First-principles data

1. TaBiTe4 in Pmn21: DFT-PBEsol atomic volume 30.7 Å3/atom
2. monoclinic ZrO2 in P21/c: rigid-ion Morse (force field) atomic volume 11.8 Å3/atom; vs lab value: volume = 11.70 Å³/atom (diffraction)
3. ordered W0.5Mo0.5Ni2 in C2/m: PET-OMat-S (machine-learned potential) atomic volume 12.3 Å3/atom
4. ZnMg2SiO5 in Cmme: SevenNet-l3i5 (machine-learned potential) atomic volume 10.8 Å3/atom
5. ordered Sc0.5In0.5N in P4/mmm: DFT-PBEsol atomic volume 11.9 Å3/atom
6. ordered In0.5AlGa0.5O3 in R3: DFT-PBEsol atomic volume 9.8 Å3/atom
7. PbPd2Ge in Pmn21: DFT-PBE atomic volume 19.6 Å3/atom
8. ordered AlAs0.5P0.5 in P-4m2: PBE+D3(BJ) atomic volume 21.4 Å3/atom
9. Pt3Cs2S4 in Fmmm: PET-OMat-S (machine-learned potential) atomic volume 28.5 Å3/atom; vs lab value: volume = 26.22 Å³/atom (diffraction)
10. ordered Sn0.5Ge0.25Si0.25 in R3m: DFT-PBEsol atomic volume 27.7 Å3/atom
11. CuAu-ordered In0.5Ga0.5P: DFT-PBE atomic volume 23.6 Å3/atom
12. Zn2RuFe3Ge2 in I4mm: DFT-PBE atomic volume 12.8 Å3/atom
13. ordered Bi2Se0.5S2.5 in Pm: vdW-DF-C09 atomic volume 26.2 Å3/atom
14. tetragonal BiOBr in P4/nmm: SevenNet-l3i5+D3(BJ) (machine-learned potential) atomic volume 20.7 Å3/atom; vs lab value: volume = 20.64 Å³/atom (diffraction)
15. Sn4Cu in Ccce: PET-OMat-S (machine-learned potential) atomic volume 25.0 Å3/atom
16. LiInO in P4/mmm: MACE-MPA-0 (machine-learned potential) atomic volume 13.6 Å3/atom